DFT results

1. monoclinic In6N2AsPSb2 (space group Cm): r2SCAN density of states within about 0.4 eV of the Fermi level 0.158 states/eV per atom, highest zone-centre vibration of the computed cell 497.3 cm⁻¹, energy of mixing from In3NAsSb and In3NPSb in the P3m1 structure 0.372 meV/atom
2. monoclinic Sc2NbPt6Ni3 (space group C2/m): MS-B86bl density of states within about 0.4 eV of the Fermi level 0.480 states/eV per atom
3. VTaCN (space group P31m): LAK density of states within about 0.4 eV of the Fermi level 0.401 states/eV per atom
4. pyrochlore Lu2V2O7 (space group Fd-3m), +2.4% uniaxial strain along [110]: r2SCAN density of states within about 0.4 eV of the Fermi level 0.208 states/eV per atom, spin polarisation near the Fermi level 99.97 %, largest spin moment on one atom 0.888 μB, energy relative to the unstrained cell 4.439 meV/atom, uniaxial stress, positive in tension 5.309 GPa [experiment: unstrained Lu2V2O7 (Fd-3m): ordered moment 0.97 μB (powder, for V, 5 K, SQUID saturation moment per V)]
5. Mg4Hg3O7 (space group I4/mmm): PBEsol density of states within about 0.4 eV of the Fermi level 0.081 states/eV per atom, shear modulus (Hill average) 28.93 GPa, Young's modulus (Hill average) 80.35 GPa, elastic constant C11 240.0 GPa, elastic constant C12 115.5 GPa, elastic constant C13 76.28 GPa
6. TiNbMnRu (space group Cmm2): r2SCAN density of states within about 0.4 eV of the Fermi level 0.311 states/eV per atom
7. paramontroseite VO2 (space group Pnma), +5.4% shear strain between [001] and [100]: r2SCAN density of states within about 0.4 eV of the Fermi level 0.416 states/eV per atom, spin polarisation near the Fermi level 99.93 %, largest spin moment on one atom 0.928 μB, energy relative to the unstrained cell 4.710 meV/atom, shear stress 2.595 GPa
8. TaSn2 (space group I4/mcm): HSE06 density of states within about 0.4 eV of the Fermi level 0.448 states/eV per atom
9. tetragonal CuSnAs2 (space group I-42d): optPBE-vdW density of states within about 0.4 eV of the Fermi level 0.484 states/eV per atom
10. CuGaTe2 (space group Cm): HSE06 density of states within about 0.4 eV of the Fermi level 0.075 states/eV per atom
11. orthorhombic ScAgGa (space group Imm2): r2SCAN+SOC (remark: doubtful: the average over energy may be far from the value at the Fermi level itself, and can even change the other way) density of states within about 0.4 eV of the Fermi level 0.503 states/eV per atom
12. VNbWC3 (space group I4mm): r2SCAN+rVV10 density of states within about 0.4 eV of the Fermi level 0.488 states/eV per atom
13. orthorhombic Si3CSn2 (space group Imm2): HSE06 density of states within about 0.4 eV of the Fermi level 0.141 states/eV per atom
14. orthorhombic SrPtGeSi2 (space group Fmm2): r2SCAN density of states within about 0.4 eV of the Fermi level 0.291 states/eV per atom, highest zone-centre vibration of the computed cell 403.2 cm⁻¹
15. tetragonal Rh6CuNiAl4 (space group I4/mmm): r2SCAN density of states within about 0.4 eV of the Fermi level 0.505 states/eV per atom, spin polarisation near the Fermi level -26.06 %, highest zone-centre vibration of the computed cell 374.6 cm⁻¹, largest spin moment on one atom 1.157 μB
16. WHfMo2S8 (space group P-6m2): LDA density of states within about 0.4 eV of the Fermi level 0.118 states/eV per atom
17. Ti3V3C2N4 (space group P3m1): r2SCAN density of states within about 0.4 eV of the Fermi level 0.465 states/eV per atom
18. orthorhombic In4NAs3 (space group Pmm2): rMS-RPBEl density of states within about 0.4 eV of the Fermi level 0.063 states/eV per atom
19. monoclinic Y6In2GaP3 (space group C2/m), biaxially strained by +1% in the (010) plane: PBEsol density of states within about 0.4 eV of the Fermi level 0.501 states/eV per atom, energy relative to the unstrained cell 1.991 meV/atom, mean in-plane stress, positive in tension 1.220 GPa
20. monoclinic Ir3Si2 (space group C2/m): r2SCAN+SOC density of states within about 0.4 eV of the Fermi level 0.214 states/eV per atom
21. orthorhombic AlRh (space group Cmmm): BEEF-vdW density of states within about 0.4 eV of the Fermi level 0.367 states/eV per atom
22. orthorhombic Pt2Pd (space group Fmmm): HSE06 density of states within about 0.4 eV of the Fermi level 1.126 states/eV per atom
23. orthorhombic YRu2GeSi (space group Fmm2): HSE06 density of states within about 0.4 eV of the Fermi level 0.344 states/eV per atom
24. orthorhombic Nb4TeSe (space group Imma): LDA density of states within about 0.4 eV of the Fermi level 0.615 states/eV per atom
25. tetragonal Ba3Ti2S6 (space group I4/mmm): rev-vdW-DF2 density of states within about 0.4 eV of the Fermi level 0.633 states/eV per atom, spin polarisation near the Fermi level 11.59 %, largest spin moment on one atom 0.149 μB
26. monoclinic Y2CoRh2Ge (space group C2/m): MS2 density of states within about 0.4 eV of the Fermi level 0.669 states/eV per atom
27. trigonal TiTa2W3N6 (space group P3m1): LDA density of states within about 0.4 eV of the Fermi level 0.380 states/eV per atom
28. orthorhombic CrMo2Pd6Zn3 (space group Cmmm): r2SCAN (remark: not the ground state) density of states within about 0.4 eV of the Fermi level 0.523 states/eV per atom, spin polarisation near the Fermi level 27.29 %, largest spin moment on one atom 3.510 μB
29. tetragonal TiPd3 (space group I4/mmm): WC density of states within about 0.4 eV of the Fermi level 0.663 states/eV per atom
30. hexagonal InGaSb (space group P6_3/mmc): rev-vdW-DF2 density of states within about 0.4 eV of the Fermi level 0.416 states/eV per atom, highest zone-centre vibration of the computed cell 120.5 cm⁻¹
31. tetragonal AgAu2In (space group P4/mmm): HSE06 density of states within about 0.4 eV of the Fermi level 0.244 states/eV per atom, highest zone-centre vibration of the computed cell 147.7 cm⁻¹
32. triclinic Zr3CuAu2Ga3Sn3 (space group P-1), biaxially strained by -3% in the (010) plane: r2SCAN density of states within about 0.4 eV of the Fermi level 0.384 states/eV per atom, energy relative to the unstrained cell 17.81 meV/atom, mean in-plane stress, positive in tension -5.277 GPa